Relaxed structures from a DFT study of Sr on In's site in In2O3 (Ia-3)

They can include metastable forms and reference structures, such as a clean host or a free molecule. Learned potentials proposed many of the starting structures, and made any amorphous part.

A periodic cell (In31O48Sr, charge +1), relaxed in r2SCAN with forces of up to 0.30 eV/Å left:
80
Lattice="0 0 -10.1568 0 10.1568 0 10.1568 0 0" pbc="T T T"
Sr 10.147 0.012 -10.151
In 7.619 7.283 -10.132
In 2.569 7.91 -10.133
O 3.247 1.09 -9.575
O 6.491 3.775 -9.174
O 1.437 6.331 -9.212
O 8.585 8.76 -9.02
O 0.957 3.626 -8.836
O 6.032 6.505 -8.809
O 4.149 8.76 -8.807
O 6.263 0.999 -8.748
O 8.962 1.59 -8.716
O 3.763 4.034 -8.692
O 8.816 6.025 -8.729
O 1.407 8.984 -8.603
In 5.157 2.601 -7.896
In 10.103 7.598 -7.922
In 7.921 0.052 -7.585
In 2.18 5.07 -7.602
In 7.277 5.118 -7.603
In 2.814 10.042 -7.55
In 10.104 2.562 -7.251
In 5.097 7.627 -7.271
O 4.045 1.407 -6.576
O 1.311 0.98 -6.458
O 8.796 4.141 -6.501
O 3.743 6.034 -6.527
O 6.412 9.218 -6.508
O 6.05 3.694 -6.383
O 0.969 6.493 -6.429
O 9.187 8.765 -6.369
O 8.731 1.361 -5.963
O 1.4 3.732 -6.044
O 6.505 6.446 -6.034
O 3.685 8.794 -6.02
In 5.091 0.013 -5.121
In 2.519 2.2 -5.082
In 7.597 2.918 -5.072
In 5.079 5.11 -5.067
In 10.136 5.124 -5.112
In 2.539 7.254 -5.105
In 7.629 7.998 -5.076
In 10.144 0.013 -5.027
O 1.437 8.81 -4.187
O 6.465 1.376 -4.143
O 3.646 3.734 -4.127
O 8.738 6.46 -4.116
O 9.147 3.737 -3.803
O 6.055 8.753 -3.763
O 3.75 0.969 -3.734
O 1.342 6.029 -3.674
O 4.107 6.513 -3.748
O 6.401 4.14 -3.634
O 8.835 9.205 -3.606
O 1.036 1.396 -3.54
In 5.064 2.553 -2.898
In 0.03 7.619 -2.894
In 7.263 0.042 -2.582
In 2.881 5.096 -2.574
In 7.94 5.159 -2.563
In 2.343 10.008 -2.617
In 10.021 2.648 -2.315
In 5.132 7.594 -2.229
O 8.745 1.173 -1.565
O 1.293 4.031 -1.492
O 3.842 9.103 -1.45
O 4.119 3.696 -1.353
O 6.425 6.071 -1.413
O 1.161 8.639 -1.449
O 5.993 1.428 -1.349
O 9.197 6.546 -1.337
O 8.684 3.823 -0.995
O 3.659 6.374 -0.97
O 6.588 8.826 -1.018
O 2.215 1.108 -0.579
In 7.56 2.257 -0.039
In 2.546 3.141 -0.022
In 5.105 5.104 -0.002
In 10.117 5.091 -0.006
In 5.134 10.072 -0.047

A periodic cell (In31O48Sr, charge +1, atomic moments summing to 1.8 μB), relaxed in r2SCAN:
80
Lattice="0 0 -10.1568 0 10.1568 0 10.1568 0 0" pbc="T T T"
In 7.591 7.26 -10.124
In 2.587 7.911 -10.116
O 3.617 1.325 -9.19
O 6.474 3.745 -9.19
O 1.419 6.374 -9.179
O 8.582 8.724 -8.996
O 0.966 3.619 -8.837
O 6.031 6.48 -8.801
O 4.16 8.729 -8.815
O 6.372 0.984 -8.738
O 9 1.57 -8.729
O 3.727 4.102 -8.745
O 8.813 6.002 -8.726
O 1.431 9.003 -8.591
In 5.052 2.546 -7.961
In 10.12 7.577 -7.912
In 7.91 0.041 -7.573
In 2.196 5.056 -7.617
In 7.26 5.064 -7.61
In 2.896 10.127 -7.596
In 10.123 2.565 -7.261
In 5.096 7.611 -7.263
O 1.322 0.969 -6.539
O 8.797 4.125 -6.481
O 3.74 6.037 -6.515
O 6.414 9.191 -6.477
O 4.098 1.418 -6.431
O 6.033 3.648 -6.417
O 0.968 6.477 -6.417
O 9.178 8.74 -6.372
O 1.414 3.731 -6.061
O 8.723 1.346 -6.001
O 6.511 6.418 -6.036
O 3.679 8.802 -6.036
In 5.078 0.004 -5.084
In 10.154 0.006 -5.078
In 2.541 2.202 -5.106
In 7.608 2.899 -5.063
In -0.001 5.08 -5.083
In 5.077 5.082 -5.08
In 2.548 7.264 -5.099
In 7.614 7.963 -5.055
O 1.431 8.818 -4.162
O 6.475 1.362 -4.126
O 3.644 3.745 -4.125
O 8.741 6.431 -4.104
O 0.978 1.426 -3.787
O 3.742 0.972 -3.686
O 9.187 3.686 -3.745
O 1.358 6.034 -3.685
O 4.122 6.517 -3.743
O 6.056 8.746 -3.731
O 6.415 4.127 -3.646
O 8.834 9.193 -3.617
In 5.059 2.553 -2.898
In 0.034 7.594 -2.906
In 7.255 0.037 -2.567
In 2.895 5.1 -2.552
In 2.248 10.123 -2.589
In 7.96 5.108 -2.545
In 0.036 2.589 -2.249
In 5.104 7.619 -2.2
O 8.719 1.168 -1.578
O 4.121 3.682 -1.36
O 1.342 4.162 -1.433
O 6.429 6.061 -1.418
O 1.171 8.581 -1.441
O 3.785 9.182 -1.421
O 5.994 1.436 -1.345
O 9.19 6.549 -1.324
O 1.571 1.433 -1.163
O 8.737 3.793 -0.981
O 3.684 6.418 -0.971
O 6.538 8.839 -0.968
In 5.078 0.005 0
In 7.572 2.252 -0.042
In 2.561 2.9 -0.035
In 0 5.084 -0.002
In 5.078 5.08 -0.003
Sr 10.149 10.15 -0.015

A periodic cell (In63O96Sr, charge -1), relaxed in r2SCAN:
160
Lattice="-10.1568 -10.1568 0 -10.1568 0 -10.1568 0 -10.1568 -10.1568" pbc="T T T"
O -11.727 -11.59 -19.175
O -14.287 -13.833 -18.96
O -16.571 -16.205 -18.892
In -13.046 -15.249 -17.769
In -12.385 -10.124 -17.745
In -15.228 -12.694 -17.429
In -10.181 -7.597 -17.417
O -16.572 -14.274 -16.663
O -8.822 -9.177 -16.667
O -16.205 -18.892 -16.571
O -14.274 -16.662 -16.572
O -13.905 -11.122 -16.639
O -11.118 -11.573 -16.522
O -18.891 -16.571 -16.205
O -13.803 -13.892 -16.199
O -11.581 -8.814 -16.144
In -12.694 -17.429 -15.228
In -15.229 -15.23 -15.229
In -17.769 -13.046 -15.249
In -12.689 -12.344 -15.223
In -10.151 -10.153 -15.225
In -7.623 -7.96 -15.242
O -13.834 -18.96 -14.287
O -16.663 -16.572 -14.274
O -11.578 -13.888 -14.26
O -8.721 -11.495 -14.264
O -13.814 -8.812 -14.256
O -11.122 -16.639 -13.906
O -16.199 -13.804 -13.893
O -14.26 -11.578 -13.888
O -9.183 -8.725 -13.891
O -11.126 -6.498 -13.886
O -13.892 -16.199 -13.803
O -18.96 -14.287 -13.833
O -8.812 -14.256 -13.814
O -11.489 -11.12 -13.783
O -6.428 -9.187 -13.816
In -15.249 -17.769 -13.046
In -10.153 -12.691 -13.036
In -17.429 -15.228 -12.694
In -12.344 -15.224 -12.69
In -13.037 -10.153 -12.691
In -7.96 -10.154 -12.696
In -2.896 -10.133 -12.716
In -12.354 -5.072 -12.69
In -10.124 -17.746 -12.385
In -5.072 -12.69 -12.355
In -10.16 -7.618 -12.354
In -15.223 -12.69 -12.344
O -11.59 -19.175 -11.727
O -8.813 -16.144 -11.582
O -13.888 -14.261 -11.578
O -19.175 -11.727 -11.59
O -16.522 -11.119 -11.573
O -6.423 -11.131 -11.589
O -11.497 -9.183 -11.577
O -8.819 -6.051 -11.593
O -11.12 -13.783 -11.489
O -9.183 -11.576 -11.496
O -14.264 -8.721 -11.495
O -4.17 -8.732 -11.5
O -6.057 -6.5 -11.502
O -11.137 -3.647 -11.491
O -11.573 -16.523 -11.119
O -16.639 -13.906 -11.122
O -6.498 -13.886 -11.126
O -13.783 -11.49 -11.121
O -3.646 -11.491 -11.137
O -8.737 -8.817 -11.131
O -11.588 -6.423 -11.131
In -7.597 -17.417 -10.181
In -10.153 -15.225 -10.151
In -12.691 -13.037 -10.153
In -7.618 -12.354 -10.16
In -15.224 -10.151 -10.153
In -10.157 -10.157 -10.157
In -5.089 -10.162 -10.161
In -12.696 -7.96 -10.154
In -2.568 -7.929 -10.19
In -7.623 -7.277 -10.161
In -10.161 -5.089 -10.162
In -5.079 -5.079 -10.157
In -17.745 -12.385 -10.124
In -12.716 -2.896 -10.133
O -8.725 -13.891 -9.183
O -11.576 -11.497 -9.183
O -16.667 -8.822 -9.177
O -6.531 -8.824 -9.193
O -13.816 -6.427 -9.188
O -3.675 -6.408 -9.192
O -8.741 -3.791 -9.195
O -9.177 -16.668 -8.823
O -14.256 -13.814 -8.812
O -16.144 -11.581 -8.814
O -6.05 -11.592 -8.819
O -11.131 -8.738 -8.817
O -9.194 -6.53 -8.825
O -11.495 -14.263 -8.721
O -8.817 -11.131 -8.737
O -13.891 -9.183 -8.725
O -3.792 -9.195 -8.74
O -1.139 -8.586 -8.723
O -6.426 -6.053 -8.736
O -11.5 -4.169 -8.732
O -8.723 -1.139 -8.586
In -10.154 -12.696 -7.96
In -15.242 -7.623 -7.959
In -5.09 -7.624 -7.969
In -10.19 -2.568 -7.929
In -7.959 -15.242 -7.623
In -17.417 -10.181 -7.597
In -12.354 -10.16 -7.618
In -7.277 -10.161 -7.623
In -7.97 -5.09 -7.624
In -2.885 -5.086 -7.619
In -10.161 -7.623 -7.278
In -5.064 -2.545 -7.268
O -13.886 -11.126 -6.498
O -8.824 -9.194 -6.531
O -11.502 -6.058 -6.5
O -1.353 -6.027 -6.48
O -6.422 -4.115 -6.511
O -9.188 -13.816 -6.428
O -11.13 -11.589 -6.423
O -6.053 -8.736 -6.426
O -4.115 -6.51 -6.421
O -9.192 -3.675 -6.408
O -6.499 -11.502 -6.058
O -11.592 -8.819 -6.051
O -8.736 -6.426 -6.053
O -3.651 -3.742 -6.04
O -6.48 -1.354 -6.027
In -12.69 -12.354 -5.072
In -10.162 -10.161 -5.089
In -5.078 -10.157 -5.079
In -7.624 -7.97 -5.09
In -2.545 -7.268 -5.065
In -10.157 -5.079 -5.079
In -5.084 -5.084 -5.084
In 0 -5.078 -5.078
In -7.62 -2.885 -5.086
In -5.078 0 -5.078
O -8.732 -11.5 -4.17
O -6.511 -6.422 -4.115
O -1.422 -3.743 -4.108
O -9.195 -8.741 -3.792
O -6.408 -9.192 -3.675
O -3.742 -6.04 -3.651
O -6.04 -3.651 -3.742
O -4.109 -1.422 -3.743
O -11.491 -11.136 -3.647
In -10.133 -12.716 -2.896
In -5.086 -7.619 -2.885
In -7.929 -10.19 -2.568
In -7.268 -5.065 -2.545
O -6.026 -6.48 -1.354
O -3.743 -4.109 -1.422
O -8.585 -8.723 -1.139
In -5.078 -5.078 0
Sr 0.001 0.001 0.001

A periodic cell (In63O96Sr, charge +1), relaxed in r2SCAN with forces of up to 0.13 eV/Å left:
160
Lattice="-10.1568 -10.1568 0 -10.1568 0 -10.1568 0 -10.1568 -10.1568" pbc="T T T"
O -11.71 -11.571 -19.196
O -14.283 -13.819 -18.964
O -16.545 -16.274 -18.844
In -13.027 -15.205 -17.759
In -12.386 -10.121 -17.76
In -15.236 -12.681 -17.436
In -10.208 -7.595 -17.421
O -16.257 -18.924 -16.748
O -16.576 -14.279 -16.685
O -13.907 -11.114 -16.658
O -8.843 -9.187 -16.68
O -14.261 -16.63 -16.546
O -11.124 -11.576 -16.537
O -18.913 -16.579 -16.23
O -13.818 -13.881 -16.2
O -11.595 -8.813 -16.159
In -10.173 -15.208 -15.261
In -17.777 -13.06 -15.262
In -7.644 -7.964 -15.272
In -12.718 -17.421 -15.239
In -15.243 -15.214 -15.224
In -12.694 -12.332 -15.239
In -10.169 -10.155 -15.227
O -13.853 -18.96 -14.307
O -16.676 -16.586 -14.303
O -11.586 -13.874 -14.269
O -8.728 -11.502 -14.268
O -13.819 -8.811 -14.249
O -11.17 -16.604 -13.961
O -16.22 -13.82 -13.901
O -14.26 -11.585 -13.902
O -6.44 -9.193 -13.885
O -9.19 -8.727 -13.901
O -11.135 -6.499 -13.89
O -13.916 -16.197 -13.803
O -18.968 -14.293 -13.839
O -8.831 -14.273 -13.794
O -11.491 -11.117 -13.789
In -15.267 -17.776 -13.059
In -10.161 -12.678 -13.036
In -17.448 -15.255 -12.699
In -12.387 -15.181 -12.719
In -13.034 -10.155 -12.706
In -7.967 -10.154 -12.708
In -2.913 -10.132 -12.719
In -12.354 -5.068 -12.689
In -10.289 -17.68 -12.456
In -15.193 -12.749 -12.376
In -5.08 -12.681 -12.361
In -10.169 -7.622 -12.359
O -11.564 -19.167 -11.718
O -8.864 -16.281 -11.644
O -13.899 -14.275 -11.562
O -19.152 -11.706 -11.602
O -16.467 -11.221 -11.593
O -6.427 -11.129 -11.599
O -11.515 -9.179 -11.568
O -8.833 -6.065 -11.586
O -11.129 -13.787 -11.496
O -9.193 -11.576 -11.489
O -14.291 -8.737 -11.48
O -4.157 -8.734 -11.514
O -6.073 -6.527 -11.51
O -11.127 -3.641 -11.485
O -11.625 -16.503 -11.143
O -16.647 -13.942 -11.13
O -6.525 -13.909 -11.117
O -13.742 -11.515 -11.149
O -3.649 -11.48 -11.143
O -8.754 -8.83 -11.132
O -11.602 -6.42 -11.131
O -18.095 -9.04 -10.73
In -7.611 -17.166 -10.171
In -10.205 -15.214 -10.156
In -7.632 -12.346 -10.157
Sr -20.307 -10.163 -10.16
In -15.181 -10.243 -10.193
In -10.176 -10.157 -10.151
In -5.1 -10.16 -10.157
In -12.712 -7.954 -10.167
In -2.595 -7.921 -10.178
In -7.637 -7.294 -10.156
In -10.165 -5.104 -10.155
In -5.099 -5.102 -10.153
In -12.696 -13.049 -10.136
In -17.743 -12.433 -10.125
In -12.708 -2.875 -10.146
O -17.062 -9.063 -9.58
O -8.735 -13.913 -9.2
O -11.602 -11.489 -9.166
O -6.546 -8.836 -9.177
O -13.801 -6.409 -9.175
O -3.686 -6.409 -9.18
O -8.737 -3.82 -9.19
O -9.196 -16.642 -8.84
O -14.277 -13.817 -8.815
O -16.156 -11.561 -8.802
O -6.071 -11.592 -8.821
O -11.191 -8.741 -8.793
O -9.205 -6.555 -8.805
O -11.506 -14.26 -8.712
O -8.839 -11.125 -8.714
O -14.004 -9.173 -8.731
O -3.796 -9.19 -8.743
O -1.13 -8.578 -8.749
O -6.436 -6.071 -8.73
O -11.503 -4.152 -8.743
O -8.749 -1.189 -8.611
In -5.104 -7.631 -7.954
In -10.173 -12.686 -7.944
In -15.154 -7.566 -7.905
In -10.205 -2.587 -7.929
In -7.981 -15.227 -7.602
In -17.495 -10.28 -7.565
In -12.372 -10.157 -7.603
In -7.297 -10.16 -7.598
In -7.972 -5.113 -7.613
In -2.902 -5.087 -7.613
In -10.169 -7.633 -7.258
In -5.072 -2.562 -7.265
O -13.899 -11.123 -6.511
O -11.507 -6.056 -6.514
O -1.363 -6.026 -6.486
O -6.429 -4.126 -6.498
O -9.202 -13.815 -6.428
O -11.14 -11.575 -6.397
O -8.836 -9.195 -6.425
O -6.074 -8.733 -6.407
O -4.125 -6.512 -6.411
O -9.188 -3.675 -6.41
O -6.504 -11.506 -6.049
O -11.588 -8.819 -6.011
O -8.747 -6.439 -6.013
O -3.657 -3.738 -6.038
O -6.487 -1.37 -6.019
In -12.696 -12.355 -5.066
In -15.242 -10.161 -5.109
In -5.067 -10.156 -5.092
In -2.552 -7.268 -5.064
In -5.081 -5.085 -5.077
In -0.018 -5.08 -5.078
In -7.627 -2.898 -5.073
In -10.175 -10.16 -5.028
In -7.624 -7.971 -5.04
O -8.735 -11.515 -4.177
O -6.505 -6.433 -4.087
O -1.427 -3.736 -4.102
O -4.115 -1.415 -3.755
O -6.397 -9.205 -3.663
O -6.047 -3.653 -3.738
O -11.493 -11.131 -3.612
O -3.748 -6.041 -3.637
O -9.128 -8.783 -3.524
In -10.135 -12.73 -2.89
In -5.075 -7.619 -2.873
In -7.818 -10.328 -2.602
In -7.271 -5.061 -2.568
O -3.741 -4.088 -1.427
O -6.028 -6.453 -1.337
In -5.046 -5.05 -0.002

A periodic cell (In63O96Sr, charge +2, atomic moments summing to 0.8 μB), relaxed in r2SCAN:
160
Lattice="-10.1568 -10.1568 0 -10.1568 0 -10.1568 0 -10.1568 -10.1568" pbc="T T T"
Sr -19.82 -19.826 -19.732
O -11.524 -11.433 -19.262
O -14.224 -13.764 -18.965
O -16.532 -16.17 -18.878
In -13.03 -15.216 -17.781
In -12.391 -10.14 -17.739
In -15.246 -12.703 -17.419
In -10.205 -7.529 -17.322
O -8.846 -9.195 -16.768
O -16.185 -18.88 -16.554
O -14.263 -16.656 -16.586
O -16.578 -14.264 -16.643
O -13.912 -11.136 -16.646
O -11.134 -11.588 -16.543
O -18.878 -16.556 -16.185
O -13.813 -13.897 -16.193
O -11.575 -8.817 -16.127
In -12.692 -17.436 -15.273
In -15.229 -15.244 -15.241
In -17.778 -13.04 -15.205
In -12.699 -12.361 -15.217
In -10.156 -10.177 -15.233
In -7.613 -7.966 -15.239
In -10.15 -5.063 -15.211
O -13.792 -18.984 -14.279
O -16.648 -16.588 -14.274
O -11.584 -13.914 -14.264
O -8.727 -11.508 -14.275
O -13.813 -8.816 -14.257
O -11.103 -16.659 -13.931
O -16.22 -13.835 -13.881
O -14.303 -11.585 -13.89
O -9.167 -8.741 -13.931
O -11.118 -6.491 -13.883
O -13.874 -16.229 -13.827
O -8.81 -14.28 -13.834
O -18.987 -14.244 -13.79
O -11.505 -11.154 -13.78
O -6.392 -9.191 -13.798
In -15.203 -17.783 -13.048
In -10.157 -12.731 -13.036
In -2.934 -10.228 -12.781
In -17.436 -15.275 -12.711
In -12.343 -15.272 -12.709
In -13.056 -10.171 -12.7
In -7.95 -10.178 -12.709
In -12.35 -5.072 -12.683
In -9.936 -17.603 -12.474
In -15.252 -12.721 -12.363
In -10.16 -7.64 -12.378
In -5.061 -12.702 -12.349
O -8.762 -16.066 -11.555
O -13.887 -14.303 -11.599
O -6.396 -11.119 -11.583
O -11.524 -9.183 -11.598
O -8.806 -6.08 -11.608
O -11.133 -13.891 -11.491
O -9.178 -11.62 -11.51
O -16.821 -11.202 -11.489
O -14.303 -8.741 -11.501
O -3.907 -8.738 -11.526
O -6.025 -6.558 -11.504
O -11.027 -3.562 -11.494
O -11.502 -16.782 -11.195
O -8.753 -8.845 -11.16
O -16.625 -13.941 -11.129
O -6.461 -13.872 -11.115
O -13.9 -11.515 -11.139
O -3.623 -11.47 -11.144
O -11.583 -6.405 -11.141
In -7.498 -17.315 -10.185
In -12.721 -13.062 -10.175
In -7.615 -12.368 -10.156
In -10.172 -10.184 -10.192
In -5.071 -10.17 -10.157
In -15.267 -10.125 -10.17
In -12.703 -7.955 -10.17
In -7.632 -7.311 -10.178
In -10.149 -5.107 -10.178
In -5.073 -5.113 -10.168
In -10.163 -15.278 -10.122
In -2.613 -7.895 -10.064
In -15.165 -5.025 -10.148
In -12.627 -2.79 -10.121
In -17.541 -12.523 -9.903
O -8.724 -13.932 -9.172
O -11.604 -11.529 -9.225
O -16.744 -8.837 -9.181
O -6.519 -8.84 -9.218
O -13.795 -6.408 -9.191
O -3.686 -6.385 -9.167
O -8.72 -3.827 -9.229
O -9.166 -16.755 -8.832
O -14.272 -13.829 -8.825
O -16.03 -11.55 -8.769
O -6.052 -11.598 -8.809
O -8.83 -11.148 -8.762
O -11.14 -8.76 -8.85
O -9.196 -6.548 -8.843
O -6.434 -6.072 -8.752
O -11.479 -4.117 -8.763
O -11.502 -14.306 -8.738
O -13.921 -9.168 -8.745
O -3.816 -9.205 -8.719
O -1.235 -8.477 -8.634
O -8.567 -1.262 -8.536
In -10.154 -12.717 -7.984
In -15.227 -7.609 -7.961
In -5.12 -7.621 -7.951
In -10.179 -2.562 -7.945
In -12.365 -10.166 -7.662
In -7.947 -15.237 -7.606
In -7.289 -10.182 -7.644
In -7.97 -5.12 -7.627
In -2.894 -5.086 -7.608
In -17.323 -10.194 -7.519
In -10.173 -7.634 -7.311
In -5.032 -2.571 -7.24
O -11.108 -11.592 -6.462
O -13.879 -11.12 -6.513
O -8.824 -9.21 -6.537
O -11.498 -6.05 -6.528
O -6.423 -4.121 -6.525
O -9.186 -13.793 -6.397
O -6.065 -8.755 -6.441
O -4.119 -6.523 -6.415
O -1.364 -5.991 -6.443
O -9.185 -3.678 -6.44
O -11.598 -8.82 -6.088
O -8.747 -6.436 -6.076
O -6.55 -11.494 -6.016
O -3.653 -3.763 -6.05
O -6.448 -1.371 -5.997
In -12.705 -12.366 -5.147
In -15.216 -10.162 -5.068
In -5.067 -10.154 -5.099
In -10.169 -10.15 -5.135
In -7.599 -7.945 -5.144
In -10.163 -5.066 -5.118
In -5.091 -5.093 -5.088
In -7.626 -2.898 -5.096
In -2.549 -7.269 -5.05
O -6.518 -6.421 -4.112
O -1.47 -3.748 -4.123
O -8.762 -11.5 -3.914
O -11.559 -11.118 -3.791
O -9.188 -8.724 -3.831
O -6.03 -3.647 -3.752
O -4.125 -1.469 -3.765
O -6.371 -9.165 -3.693
O -3.738 -6.028 -3.648
In -10.267 -12.703 -2.98
In -5.063 -7.594 -2.894
In -7.884 -10.045 -2.608
In -7.226 -5.021 -2.556
O -10.303 -10.771 -1.498
O -11.129 -9.704 -1.541
O -5.966 -6.427 -1.359
O -3.661 -4.052 -1.4
O -8.516 -8.611 -1.205

A periodic cell (In31O48Sr, charge +2, net moment 1 μB), relaxed in HSE06 with forces of up to 0.26 eV/Å left:
80
Lattice="0 0 -10.1568 0 10.1568 0 10.1568 0 0" pbc="T T T"
In 5.055 0.015 -10.154
In 5.147 5.091 -10.152
In 7.526 2.282 -10.067
In 0.006 5.019 -10.143
In 7.648 7.327 -10.126
In 2.777 7.78 -9.896
Sr 0.456 0.448 -9.609
O 3.56 1.291 -9.205
O 6.475 3.782 -9.153
O 1.447 6.3 -9.198
O 8.717 8.812 -9.087
O 0.976 3.529 -8.858
O 8.828 5.992 -8.773
O 6.075 6.512 -8.802
O 6.307 0.984 -8.724
O 8.9 1.644 -8.668
O 3.756 4.108 -8.734
O 4.266 8.743 -8.746
O 1.567 8.876 -8.575
In 10.128 7.573 -7.954
In 5.038 2.545 -7.938
In 7.902 0.007 -7.615
In 2.199 5.041 -7.609
In 7.27 5.088 -7.608
In 2.958 10.092 -7.538
In 10.087 2.61 -7.207
In 5.108 7.576 -7.218
O 1.293 0.938 -6.627
O 8.786 4.151 -6.464
O 3.727 6.039 -6.49
O 6.406 9.185 -6.484
O 4.092 1.408 -6.415
O 6.035 3.641 -6.416
O 0.972 6.491 -6.415
O 9.203 8.725 -6.411
O 1.412 3.736 -6.066
O 8.723 1.345 -6.003
O 6.492 6.397 -6.039
O 3.647 8.793 -5.964
In 2.554 2.213 -5.143
In 7.606 2.882 -5.081
In 5.073 5.056 -5.084
In 10.151 5.102 -5.101
In 2.522 7.257 -5.056
In 7.599 7.945 -5.134
In 5.091 10.153 -5.084
In 10.136 10.153 -5.117
O 6.504 1.326 -4.108
O 3.656 3.722 -4.116
O 8.678 6.385 -4.131
O 0.998 1.43 -3.859
O 1.377 8.799 -3.886
O 9.219 3.678 -3.753
O 5.974 8.685 -3.751
O 8.719 9.161 -3.769
O 3.81 0.994 -3.668
O 6.443 4.098 -3.66
O 1.328 6.052 -3.671
O 4.103 6.478 -3.723
In 10.027 7.565 -2.997
In 5.129 2.553 -2.894
In 2.29 0.1 -2.613
In 2.925 5.092 -2.57
In 7.172 10.056 -2.628
In 7.977 5.049 -2.534
In 0.227 2.708 -2.334
In 5.074 7.578 -2.188
O 9.133 0.377 -1.54
O 9.941 9.504 -1.503
O 6.229 1.401 -1.361
O 4.203 3.669 -1.358
O 1.41 4.219 -1.418
O 6.504 6.058 -1.404
O 9.268 6.516 -1.348
O 3.511 9.116 -1.318
O 1.601 1.519 -1.225
O 8.811 3.551 -1.046
O 3.734 6.391 -0.952
O 6.419 8.813 -0.993
In 2.64 2.957 -0.037

A periodic cell (In31O48Sr, charge +1), relaxed in HSE06 with forces of up to 0.19 eV/Å left:
80
Lattice="0 0 -10.1568 0 10.1568 0 10.1568 0 0" pbc="T T T"
In 10.11 5.096 -10.156
Sr 0.002 0.008 -10.141
In 7.617 7.3 -10.128
In 2.567 7.897 -10.134
O 3.212 1.092 -9.61
O 6.489 3.78 -9.177
O 1.438 6.316 -9.214
O 8.594 8.765 -9.006
O 6.236 1.008 -8.756
O 0.948 3.627 -8.834
O 6.039 6.501 -8.811
O 4.143 8.759 -8.818
O 8.949 1.573 -8.712
O 3.756 4.026 -8.701
O 8.815 6.038 -8.727
O 1.407 8.962 -8.59
In 5.147 2.606 -7.901
In 10.098 7.599 -7.902
In 7.908 0.05 -7.588
In 2.171 5.064 -7.603
In 7.281 5.119 -7.606
In 2.818 10.034 -7.545
In 10.098 2.558 -7.251
In 5.095 7.625 -7.278
O 4.039 1.396 -6.592
O 8.796 4.14 -6.498
O 3.732 6.03 -6.522
O 6.412 9.217 -6.504
O 1.312 0.969 -6.447
O 6.056 3.691 -6.39
O 0.964 6.479 -6.424
O 9.177 8.76 -6.353
O 8.735 1.361 -5.966
O 1.392 3.721 -6.049
O 6.5 6.451 -6.047
O 3.69 8.786 -6.027
In 5.097 0.008 -5.12
In 2.517 2.19 -5.087
In 7.597 2.916 -5.074
In 5.082 5.106 -5.073
In 10.137 5.115 -5.104
In 2.541 7.246 -5.106
In 7.631 7.992 -5.068
In 10.142 0.007 -5.029
O 1.44 8.803 -4.185
O 6.464 1.376 -4.137
O 3.652 3.722 -4.129
O 8.745 6.458 -4.102
O 3.747 0.959 -3.753
O 9.142 3.733 -3.798
O 6.074 8.76 -3.759
O 1.349 6.031 -3.672
O 4.112 6.504 -3.75
O 6.405 4.142 -3.641
O 8.846 9.206 -3.595
O 1.037 1.39 -3.533
In 5.065 2.552 -2.902
In 0.035 7.617 -2.886
In 7.277 0.05 -2.574
In 2.892 5.093 -2.578
In 7.937 5.164 -2.556
In 2.34 10.006 -2.627
In 10.029 2.649 -2.313
In 5.135 7.604 -2.235
O 8.763 1.18 -1.543
O 1.295 4.027 -1.491
O 3.852 9.105 -1.471
O 6.008 1.437 -1.358
O 4.12 3.71 -1.359
O 6.427 6.094 -1.414
O 1.175 8.642 -1.445
O 9.193 6.56 -1.327
O 8.686 3.836 -0.999
O 3.662 6.376 -0.97
O 6.59 8.847 -1.006
O 2.213 1.138 -0.573
In 5.12 10.088 -0.057
In 7.564 2.263 -0.036
In 2.54 3.156 -0.024
In 5.109 5.109 -0.01

A periodic cell (In31O48Sr, charge -1), relaxed in HSE06:
80
Lattice="0 0 -10.1568 0 10.1568 0 10.1568 0 0" pbc="T T T"
In 7.601 7.266 -10.129
In 2.566 7.923 -10.131
O 3.615 1.326 -9.182
O 6.471 3.739 -9.19
O 1.419 6.368 -9.191
O 8.596 8.72 -9.011
O 0.976 3.617 -8.833
O 6.038 6.473 -8.801
O 4.161 8.722 -8.818
O 6.367 0.969 -8.738
O 9.007 1.56 -8.722
O 3.732 4.099 -8.745
O 8.815 5.995 -8.725
O 1.435 9.008 -8.599
In 5.057 2.526 -7.973
In 10.127 7.589 -7.925
In 7.922 0.028 -7.592
In 2.185 5.059 -7.633
In 7.265 5.058 -7.617
In 2.89 10.125 -7.605
In 10.125 2.554 -7.268
In 5.097 7.614 -7.269
O 1.325 0.977 -6.542
O 8.797 4.117 -6.476
O 3.735 6.036 -6.511
O 6.417 9.188 -6.474
O 4.098 1.413 -6.426
O 6.035 3.647 -6.423
O 0.967 6.471 -6.42
O 9.186 8.736 -6.371
O 1.413 3.733 -6.06
O 8.721 1.34 -5.997
O 6.508 6.42 -6.039
O 3.683 8.798 -6.042
In 5.077 -0.001 -5.081
In 10.155 0 -5.081
In 2.524 2.186 -5.101
In 7.614 2.89 -5.06
In 5.077 5.078 -5.081
In 10.155 5.078 -5.081
In 2.541 7.266 -5.102
In 7.63 7.969 -5.061
O 1.434 8.816 -4.164
O 6.472 1.358 -4.12
O 3.647 3.736 -4.123
O 8.742 6.423 -4.101
O 0.967 1.42 -3.791
O 3.738 0.968 -3.688
O 9.188 3.685 -3.741
O 6.419 4.12 -3.651
O 1.358 6.039 -3.686
O 4.118 6.508 -3.739
O 6.056 8.742 -3.736
O 8.829 9.18 -3.62
In 5.057 2.542 -2.892
In 0.029 7.603 -2.894
In 7.264 0.03 -2.556
In 2.233 10.129 -2.57
In 2.89 5.098 -2.545
In 7.968 5.097 -2.528
In 0.027 2.566 -2.236
In 5.097 7.63 -2.19
O 8.719 1.147 -1.562
O 4.116 3.683 -1.361
O 1.34 4.161 -1.437
O 6.422 6.057 -1.416
O 1.147 8.596 -1.44
O 3.787 9.187 -1.423
O 5.993 1.434 -1.343
O 9.178 6.539 -1.329
O 1.56 1.437 -1.151
O 8.735 3.788 -0.971
O 3.684 6.417 -0.971
O 6.538 8.83 -0.98
Sr 0 0.001 -0.002
In 5.077 0 -0.003
In 7.588 2.234 -0.032
In 2.553 2.891 -0.033
In 5.077 5.078 -0.003
In 10.155 5.078 -0.003
